Simulation summary

MS1 predicts that a (111)-oriented Ir3Rh surface [#221] (17.6 Å thick film) (remark: doubtful) has a density of states within about 0.2 eV of the Fermi level of 1.037 states/eV per atom.
GFN1-xTB (tight binding) predicts that Bi2Te3 [Cm] has a shear modulus (Hill average) of 16.03 GPa, a Young's modulus (Hill average) of 44.14 GPa and a Poisson's ratio (Hill average) of 0.377. Measurements on Bi2Te3 (R-3m) find a shear modulus of 18 GPa (polycrystal, 300 K, resonant ultrasound) and a Young's modulus of 32 GPa.